1. chalcopyrite As<sub>2</sub>GeZn, beryllium substituting for zinc, on 1 of 8 sublattice sites: HSEsol theoretical widest gap near the Fermi level 1.095 eV, theoretical gap between filled and empty levels 1.095 eV [measured: undoped As2GeZn (I-42d): band gap 1.16 eV (thermal gap, extrapolated to 0 K, conductivity)]
2. MoS<sub>6</sub>SnW, 2D sheet: LDA theoretical widest gap near the Fermi level 0.275 eV, theoretical gap between filled and empty levels 0.275 eV
3. Rb<sub>2</sub>S<sub>3</sub>Si [#12], tin substituting for silicon, on 1 of 6 sublattice sites: PBE0 theoretical widest gap near the Fermi level 4.395 eV, theoretical gap between filled and empty levels 4.395 eV
4. CsRbHOCl [Cm]: HSEsol theoretical widest gap near the Fermi level 4.603 eV, theoretical gap between filled and empty levels 4.603 eV
5. BaSrS2O8 [P-3m1], Te substituting for S, 1 in 6: HSE theoretical widest gap near the Fermi level 5.401 eV, theoretical gap between filled and empty levels 5.401 eV
6. AlBeInSe<sub>4</sub> [#82]: TM theoretical widest gap near the Fermi level 1.855 eV, theoretical gap between filled and empty levels 1.855 eV
7. ordered Mg<sub>0.125</sub>Zn<sub>0.875</sub>S<sub>0.875</sub>Te<sub>0.125</sub> [#1], neutral sulfur vacancy (site 3 of 7), 32-atom supercell: GGA-PBEsol theoretical widest gap near the Fermi level 0.918 eV, theoretical gap between filled and empty levels 0.918 eV
8. MgAl4O7 [C2/c]: r²SCAN theoretical widest gap near the Fermi level 5.118 eV, theoretical gap between filled and empty levels 5.118 eV
9. ordered Sn<sub>0.125</sub>Ge<sub>0.625</sub>Si<sub>0.25</sub> [#82], antimony substituting for tin, on 1 of 5 sublattice sites: HSE theoretical widest gap near the Fermi level 0.756 eV, theoretical gap between filled and empty levels 0.000 eV
10. AuO<sub>4</sub>P [#15]: GGA-PBEsol theoretical widest gap near the Fermi level 2.000 eV, theoretical gap between filled and empty levels 1.836 eV
11. CuGa<sub>2</sub>LiSe<sub>4</sub> [#121]: rSCAN theoretical widest gap near the Fermi level 0.871 eV, theoretical gap between filled and empty levels 0.871 eV
12. ClNa<sub>3</sub>O<sub>4</sub>W [#129]: r²SCAN theoretical widest gap near the Fermi level 5.294 eV, theoretical gap between filled and empty levels 5.294 eV
13. Mg3Cd5S6Se2 [Cm], neutral Mg interstitial, 32-atom cell: LDA theoretical widest gap near the Fermi level 0.745 eV, theoretical gap between filled and empty levels 0.745 eV
14. α-C<sub>3</sub>Mg<sub>2</sub>, bromine substituting for magnesium, on 1 of 16 sublattice sites: GGA-PBEsol (remark: doubtful: the moment doesn't fit the electron count, so bands are partly filled on this k-mesh) theoretical widest gap near the Fermi level 1.521 eV, theoretical gap between filled and empty levels 0.000 eV
15. C<sub>2</sub>SiTi [#115], nitrogen substituting for carbon, on 1 of 16 sublattice sites: GGA-PBEsol theoretical widest gap near the Fermi level 0.402 eV, theoretical gap between filled and empty levels 0.000 eV
16. anti-Ruddlesden–Popper Bi<sub>2</sub>Ca<sub>4</sub>O, chlorine substituting for oxygen, on 1 of 5 sublattice sites: HSE theoretical widest gap near the Fermi level 1.518 eV, theoretical gap between filled and empty levels 0.000 eV
17. As<sub>3</sub>BGa<sub>2</sub> [#119]: TASK theoretical widest gap near the Fermi level 1.224 eV, theoretical gap between filled and empty levels 1.224 eV
18. Zn3V2O8 [Cmce]: HLE17 theoretical widest gap near the Fermi level 2.950 eV, theoretical gap between filled and empty levels 2.950 eV [measured: band gap 2.96 eV (powder, UV-vis absorption edge with integrating sphere)]
19. HfPtSe<sub>6</sub>Zr [#156], neutral platinum antisite on the selenium site (site 5 of 6), 36-atom supercell: HSE theoretical widest gap near the Fermi level 0.985 eV, theoretical gap between filled and empty levels 0.985 eV
20. Ge2O3, S substituting for O in a sheet, 1 in 18: HSE theoretical widest gap near the Fermi level 4.587 eV, theoretical gap between filled and empty levels 4.587 eV
21. Ag2TeS [Pc]: r²SCAN theoretical widest gap near the Fermi level 0.469 eV, theoretical gap between filled and empty levels 0.469 eV
22. β-Ge<sub>3</sub>N<sub>4</sub>, beryllium substituting for germanium, on 1 of 18 sublattice sites: HSE12s theoretical widest gap near the Fermi level 1.879 eV, theoretical gap between filled and empty levels 0.000 eV, net spin moment of the cell 2 μB, largest spin moment on one atom 0.660 μB
23. ordered Bi<sub>2</sub>S<sub>1.5</sub>Te<sub>1.5</sub> [#8], neutral tellurium antisite on the bismuth site (site 3 of 4), 30-atom supercell: LDA theoretical widest gap near the Fermi level 0.224 eV, theoretical gap between filled and empty levels 0.000 eV [measured: undoped Bi2S1.5Te1.5 (alloy, R-3m): band gap 0.2 eV (ARPES at 10-80 K)]
24. Ba<sub>4</sub>BiOP [#107], neutral phosphorus vacancy, 35-atom supercell: vdW-DF theoretical widest gap near the Fermi level 0.301 eV, theoretical gap between filled and empty levels 0.000 eV